Relaxed structures from a DFT study of Te on Se's site in GeAsSe (Pnna)

They can include metastable forms and reference structures, such as a clean host or a free molecule. Learned potentials proposed many of the starting structures, and made any amorphous part.

A periodic cell (As16Ge16Se15Te, charge +1, net moment 1 μB), relaxed in DD-RSH-CAM:
48
Lattice="10.1717 0 0 0 10.1885 0 0 0 11.9088" pbc="T T T"
Se 2.152 1.561 1.27
Se 7.218 1.595 1.316
Se 0.424 8.475 1.337
Se 5.499 8.546 1.258
As 2.994 5.848 1.543
As 8.044 5.893 1.538
As 4.728 4.135 1.572
As 9.79 4.169 1.563
Ge 1.22 10.184 2.747
Ge 6.325 10.16 2.763
Ge 4.087 7.576 2.895
Ge 9.056 7.63 2.942
Ge 3.58 2.456 2.951
Ge 8.65 2.515 2.972
Ge 1.315 4.984 3.144
Ge 6.37 5.059 3.161
As 2.907 9.233 4.268
As 4.654 0.793 4.391
As 9.747 0.837 4.385
As 7.979 9.3 4.364
Se 2.189 3.395 4.625
Se 5.457 6.677 4.609
Se 7.299 3.505 4.652
Te 0.46 6.735 4.829
Se 4.703 3.528 7.294
Se 9.793 3.558 7.264
Se 7.918 6.684 7.256
Se 2.958 6.763 7.305
As 2.148 0.925 7.541
As 0.404 9.368 7.52
As 5.475 9.36 7.527
As 7.215 0.927 7.55
Ge 8.868 5.136 8.746
Ge 3.803 5.125 8.768
Ge 1.029 2.606 8.943
Ge 1.51 7.702 8.941
Ge 6.101 2.594 8.973
Ge 6.575 7.693 8.95
Ge 3.813 0.047 9.145
Ge 8.897 0.046 9.119
As 0.373 6.023 10.318
As 2.102 4.293 10.361
As 7.201 4.29 10.371
As 5.462 6.013 10.352
Se 4.679 1.66 10.626
Se 9.76 1.677 10.59
Se 2.907 8.637 10.613
Se 8.036 8.61 10.581

A periodic cell (As16Ge16Se15Te), relaxed in DD-RSH-CAM:
48
Lattice="10.1717 0 0 0 10.1885 0 0 0 11.9088" pbc="T T T"
Se 2.171 1.564 1.309
Se 7.248 1.608 1.306
Se 0.399 8.556 1.273
Se 5.479 8.563 1.276
As 3.011 5.884 1.519
As 8.073 5.893 1.521
As 4.744 4.159 1.56
As 9.82 4.175 1.557
Ge 1.278 10.145 2.777
Ge 6.345 10.181 2.756
Ge 4.068 7.603 2.926
Ge 9.111 7.638 2.903
Ge 3.609 2.49 2.954
Ge 8.686 2.517 2.963
Ge 1.336 5.043 3.133
Ge 6.395 5.069 3.144
As 8.001 9.289 4.329
As 4.693 0.83 4.371
As 9.765 0.827 4.371
As 2.949 9.257 4.367
Se 2.218 3.443 4.61
Se 7.305 3.491 4.629
Se 5.48 6.678 4.598
Te 0.406 6.725 4.806
Se 4.702 3.505 7.286
Se 9.779 3.499 7.281
Se 2.941 6.721 7.291
Se 7.939 6.698 7.268
As 2.141 0.926 7.527
As 7.225 0.914 7.533
As 0.403 9.359 7.52
As 5.483 9.352 7.522
Ge 8.869 5.113 8.735
Ge 3.8 5.101 8.763
Ge 1.507 7.678 8.926
Ge 6.566 7.668 8.942
Ge 1.012 2.576 8.959
Ge 6.109 2.576 8.96
Ge 3.804 0.035 9.12
Ge 8.891 0.028 9.122
As 0.362 6.013 10.314
As 2.091 4.283 10.355
As 7.194 4.28 10.36
As 5.451 5.997 10.352
Se 4.68 1.639 10.607
Se 9.763 1.636 10.609
Se 2.916 8.615 10.587
Se 8.009 8.597 10.581

A periodic cell (As16Ge16Se15Te, charge -2), relaxed in DD-RSH-CAM:
48
Lattice="10.1717 0 0 0 10.1885 0 0 0 11.9088" pbc="T T T"
Se 2.033 1.602 1.288
As 4.64 4.285 1.261
Se 0.373 8.603 1.312
Se 7.146 1.572 1.392
As 8.128 5.897 1.443
As 2.912 6.002 1.42
Se 5.43 8.683 1.353
As 9.815 4.116 1.521
Ge 1.27 0.004 2.815
Ge 3.79 2.416 2.808
Ge 6.308 5.067 2.905
Ge 3.994 7.631 2.911
Ge 9.102 7.622 2.911
Ge 6.268 0.016 2.963
Ge 8.638 2.517 2.967
Ge 1.372 4.991 3.063
As 9.726 0.843 4.399
As 2.881 9.216 4.428
As 8.015 9.243 4.394
Se 2.346 3.435 4.499
Se 7.186 3.56 4.523
Se 5.447 6.608 4.485
As 4.612 0.76 4.652
Te 0.382 6.616 4.771
As 5.556 9.478 7.184
Se 9.759 3.591 7.324
Se 3.017 6.645 7.348
As 2.097 0.981 7.45
Se 4.733 3.591 7.367
Se 7.799 6.712 7.373
As 7.297 0.988 7.464
As 0.415 9.351 7.469
Ge 8.808 5.176 8.807
Ge 3.877 0.031 8.872
Ge 1 2.599 8.946
Ge 1.54 7.684 8.886
Ge 6.17 2.571 8.96
Ge 3.866 5.111 8.961
Ge 6.345 7.763 9.062
Ge 8.886 10.177 9.079
As 0.366 6.077 10.328
As 2.035 4.285 10.41
Se 4.699 1.544 10.5
As 7.269 4.175 10.461
Se 3.019 8.654 10.451
Se 9.796 1.579 10.578
As 5.527 5.869 10.619
Se 8.117 8.571 10.587
